Computed values

Crystal  Symmetry  Case  Theory  Calculated electronic band gap [eV]  measured
Ca3MgAg5La3  Imm2  -  HISS  0.00  -
CuAu-I ordered InGaAs2  P-4m2  -  PBE0-1/3  1.71  Ga0.5In0.5As (alloy, F-43m): band gap = 0.72 eV (polycrystal, 300 K, direct, n = 5e16 to 2.5e18 cm-3, photoconductivity)
monoclinic CuInSO  C2/m, monoclinic  -  HSE06 hybrid DFT  1.75  -
trigonal VTa4NbC6  P3m1, trigonal  -  rSCAN  0.00  -
tetragonal Nb3Ga2  P4/mbm, tetragonal  -  r2SCAN meta-GGA  0.00  -
monoclinic CdBr3  C2, monoclinic  -  GW (G0W0@HSE06)  5.07  -
trigonal ordered Ga0.25Al0.75N  P3m1, trigonal  -  evGW0@PBEsol  5.10  Ga0.25Al0.75N (alloy, wurtzite, P63mc): band gap = 5.25 eV (film, 300 K, deep-UV photoluminescence)
cubic LiZrRuAs  F-43m, cubic  -  HSE06 hybrid DFT  1.30  -
triclinic CuMn2As2O8  P-1, triclinic  -  HSE06 hybrid DFT  2.37  -
cubic Rb2AgAlBr6  Fm-3m, cubic  on the lattice of Rb2AgAlCl6  HSE06 hybrid DFT  2.38  -
monoclinic ScTe2  C2/m, monoclinic  -  HSE03  0.00  -
trigonal RbLiTeCl6  P312, trigonal  -  HISS  4.27  -
orthorhombic MoTi3CN  Amm2, orthorhombic  -  HISS  0.00  -
monoclinic KSePS  Cc, monoclinic  -  DFT (PBEsol)  1.60  -
Ti2V2CN3  Cmmm  -  HSE06 hybrid DFT  0.00  -
1T-titanium disulphide  P-3m1, trigonal  +1.12% shear strain between [11-20] and [1-100]  HSE06+D3(BJ)  0.32  unstrained TiS2 (C6, P-3m1): optical gap = 0.7 eV (298 K, Ti1+xS2, x near 0)